At the DFT (PBEsol) level, Hg3Zn2Se5 (space group Cm) shows a cell volume per atom of 26.1 Å3/atom.
At the r2SCAN+D3(BJ) level, W2S3Se (space group R3m) (R3m order with 15% unlike pairs) shows a cell volume per atom of 18.6 Å3/atom.
At the MACE-MPA-0 (machine-learned potential) level, Nb6Cr5Ni (space group Immm) (-2.4% uniaxial strain along [001]) shows a cell volume per atom of 14.9 Å3/atom.
As measured, unstrained Ag2GeS3 (Cmc21) has a volume of 22.06 Å³/atom (diffraction). At the SOGGA level, Ag2GeS3 (space group Cmc21) (-1.2% uniaxial strain along [010]) shows a cell volume per atom of 21.2 Å3/atom.
According to DFT (PBEsol), orthorhombic Zr5TiGa2C2 (zirconium titanium gallium carbide) (space group Amm2, orthorhombic) has a cell volume per atom of 16.8 Å3/atom.
In experiments on unstrained V3Au (Pm-3m), the volume is 15.57 Å³/atom (diffraction). According to r2SCAN meta-GGA, A15 V3Au (space group Pm-3n, cubic) (+2% strain applied along the [110] axis) has a cell volume per atom of 14.3 Å3/atom.
At the MS0 level, Ca2AuO2Cl (space group R-3m) (+1% biaxial strain in the (0001) plane) shows a cell volume per atom of 19.5 Å3/atom.
Measurements on UBi2 (P4/nmm) find a volume of 29.33 Å³/atom (diffraction). At the r2SCAN meta-GGA level, tetragonal uranium dibismuthide (space group P4/nmm, tetragonal) (remark: not the ground state) shows a cell volume per atom of 31.0 Å3/atom.
According to DFT (PBEsol), tetragonal Co8Pt intermetallic (space group I4/mmm, tetragonal) (+1% strain applied along the [110] axis) has a cell volume per atom of 11.0 Å3/atom.
According to PET-OMat-S (machine-learned potential), rhombohedral NaCu3Te2 (sodium copper telluride) (space group R-3m, rhombohedral) has a cell volume per atom of 21.1 Å3/atom.
According to GFN1-xTB (tight binding), rhombohedral Ga7NP3As3 (space group R3m, rhombohedral) has a cell volume per atom of 21.7 Å3/atom.
At the r2SCAN meta-GGA level, orthorhombic Mg2AlSbN4 (space group Pmn2_1, orthorhombic) (-1.5% strain applied along the [001] axis) shows a cell volume per atom of 12.4 Å3/atom.
At the r2SCAN meta-GGA level, rhombohedral Ni3Au2Ga2 intermetallic (space group R-3m, rhombohedral) shows a cell volume per atom of 13.9 Å3/atom.
At the DFT (PBEsol) level, Al5Sb3Te3 (space group Pmm2) (+0.5% biaxial strain in the (001) plane) shows a cell volume per atom of 30.5 Å3/atom.
At the DFT (PBEsol) level, orthorhombic GeSnC (space group Ima2, orthorhombic) shows a cell volume per atom of 17.7 Å3/atom.
At the AM05 level, hexagonal NbAuGa intermetallic (space group P6_3/mmc, hexagonal) shows a cell volume per atom of 16.4 Å3/atom.
At the r2SCAN meta-GGA level, hexagonal Y3NiLiCuAl3 (space group P-62c, hexagonal) (+1.6% (0001) biaxial strain) shows a cell volume per atom of 19.7 Å3/atom.
At the HSE06 hybrid DFT level, hexagonal ScNi3Ga2 intermetallic (space group P6_3/mmc, hexagonal) (-3% strain applied along the [0001] axis) shows a cell volume per atom of 13.3 Å3/atom.
At the SevenNet-0 (machine-learned potential) level, Ti2TaNbCo12 (space group P4/mmm) (-0.8% uniaxial strain along [100]) shows a cell volume per atom of 11.8 Å3/atom.
At the r2SCAN meta-GGA level, monoclinic Cd6S2Se3Te (space group Pm, monoclinic) (+1.6% strain applied along the [001] axis) shows a cell volume per atom of 28.8 Å3/atom.
According to DFT (PBEsol), ZnN2O6 (space group Pa-3) (-2.4% uniaxial strain along [110]) has a cell volume per atom of 11.6 Å3/atom.
According to r2SCAN meta-GGA, Sr4GaSi3 (space group Pmm2) (-1% uniaxial strain along [001]) has a cell volume per atom of 28.4 Å3/atom.
At the DFT-LDA level, monoclinic SnGe5 (tin germanide) (space group Cm, monoclinic) (at p = 0.5 GPa) shows a cell volume per atom of 23.4 Å3/atom.
According to PET-MAD-S 1.6 (machine-learned potential), WGe2 (space group I4/mmm) (+1.2% biaxial strain in the (001) plane) has a cell volume per atom of 15.3 Å3/atom.